Li2U4W4O25 (C2/c): theory against experiment

### Volume
| source | value | notes |
|---|---|---|
| DFT (r2SCAN) | 14 Å³/atom | calculated |
| lab | 13.92 Å³/atom | diffraction |